Simulation summary

We ran HSE06 hybrid DFT on a Ga1 Ir2 Ti8(1 1 0) slab (#12) (4.1-Å-thick slab) and found that its vacuum work function is 3.41 eV.

We ran PBEsol+DMFT on MoMn2B4 (Immm) and found that its long-time d-shell moment in the paramagnet (maximum over sites) is 1.289 μ_B, its max. d-shell μ_inst is 2.229 μ_B and its quasi-particle mass in units of the bare band mass is 3.126.

When a neutral O vacancy (5-fold site) in Ca6VO8 (I4/mmm) (30-atom cell) is calculated with DFT (PBEsol), the greatest distance moved by any host atom is 0.132 Å.

We ran DFT (PBEsol) on the point defect Al_B in CuAl2-type Fe2B (1 out of 8) and found that its substitution energy is 2.35 eV.

We ran HSE06 hybrid DFT on a Bi2 Cd1 Sn1(1 1 0) slab (#122) (4.7-Å-thick slab) and found that its electron affinity χ is 3.97 eV.

We ran DFT-LDA on the point defect N_B in B2 Rh5 Sc2 Si1 (#127) (1 out of 8) and found that its D(E) averaged from about 0.4 eV below to about 0.4 eV above EF is 0.333 states/eV per atom.

We ran r2SCAN meta-GGA on Ge4 Ni3 Pt1 Ti4 (#215) and found that its reciprocal of the direction-averaged inverse hole effective mass is 0.736 m0, its G_Hill is 84.79 GPa, its polycrystalline Young's modulus (Hill) is 216.3 GPa, its ΔE_mix vs. F-43m TiPtGe and F-43m TiNiGe is 18.61 meV per atom, its Voigt-Reuss-Hill Poisson ratio ν_VRH is 0.276 and its aggregate compressional wave velocity VP is 5.997 km s⁻¹.

We ran HISS on a Sc4 Zn1 Zr1(1 1 0) slab (#123) (6.8-Å-thick slab) and found that its vacuum work function is 3.24 eV.

When a full-Heusler MnCu2In(1 1 0) slab (6.5-Å-thick slab) is calculated with HSE06 hybrid DFT (remark: doubtful: it includes the strain energy of another functional's geometry), the specific surface energy is 1.09 J/m².

When an As6 Sc5 Ti1(0 1 0) slab (#12) (11.4-Å-thick slab) is calculated with r2SCAN+SOC, the vacuum work function is 3.81 eV.

We ran r2SCAN meta-GGA on the point defect S_Se (q = 0) (next to 4 Zn) in Cd2 S2 Se3 Zn3 (#44) (pure-element reservoirs, 30-atom supercell) and found that its ΔEf is -0.22 eV.

When the point defect V_Mo (q = 0) in Ge4 Mo1 Si4 W3 (#99) (pure-element reservoirs, 48-atom supercell) is calculated with r2SCAN+SOC (remark: doubtful: it includes the strain energy of another functional's geometry), the ΔEf is 3.65 eV.

When the (001) surface of SrP2 (P21/c) (5.9 Å film) is calculated with sX-LDA, the theoretical energy band gap is 0.63 eV. In the lab, bulk SrP2 (P21/c) shows a band gap of 1.3 eV (UV-vis spectroscopy).

When the point defect Al_Ga in Ga1 Te1 Y2 (#15) (1 out of 10) is calculated with PET-OMat-S (machine-learned potential), the substitution energy is 0.43 eV.

When a neutral Cu vacancy in Nb5Pt4Cu (P4/mmm) (40-atom cell, from the pure elements) is calculated with MS-B86bl (remark: doubtful: it includes the strain energy of another functional's geometry), the ΔEf is 2.40 eV.

We ran HISS on the (11-20) surface of Cs2LiIrBr6 (P-3m1) (14.9 Å film) and found that its theoretical lowest direct bandgap is 3.723 eV.

When an In3 Sc2(1 1 0) slab (#83) (10.0-Å-thick slab) is calculated with HSE06 hybrid DFT, the theoretical energy band gap is 0.00 eV.

We ran HSE03 on the (100) surface of KMnCl3 (P4/mbm) (10.3 Å film) (remark: not the ground state) and found that its electron affinity χ is 2.81 eV.

When a Ga2 Sr1 Zn1(0 0 1) slab (#63) (13.4-Å-thick slab) is calculated with rev-vdW-DF2, the vacuum work function is 2.38 eV.

We ran HSE06 hybrid DFT on the (110) surface of YbGa (Pm-3m) (12.4 Å film) and found that its vacuum work function is 3.35 eV.

When the point defect Zr_Fe in epsilon-Fe (1 out of 36) is calculated with r2SCAN meta-GGA, the D(E) averaged from about 0.4 eV below to about 0.4 eV above EF is 1.002 states/eV per atom, the degree of spin polarisation around EF is -69.86 % and the largest atomic spin magnetic moment is 2.706 μ_B.

When CaRu2SO5 (Cm) is calculated with DFT-LDA (remark: doubtful: it includes the strain energy of another functional's geometry), the ΔE_mix vs. P-31m CaRu2O6 and P-31m CaRu2S6 is 68.25 meV per atom.

When a Ni1 Pt2 Zn1(1 0 0) slab (#139) (7.8-Å-thick slab) is calculated with MACE-MPA-0 (machine-learned potential), the specific surface energy is 1.70 J/m².

We ran DFT (PBEsol) on V substituting for Cu in Cu (Fm-3m) (12.5% V) and found that its D(E) averaged from about 0.4 eV below to about 0.4 eV above EF is 0.659 states/eV per atom, its degree of spin polarisation around EF is 39.45 %, its total magnetization of the cell is 2.857 μ_B and its largest atomic spin magnetic moment is 2.068 μ_B.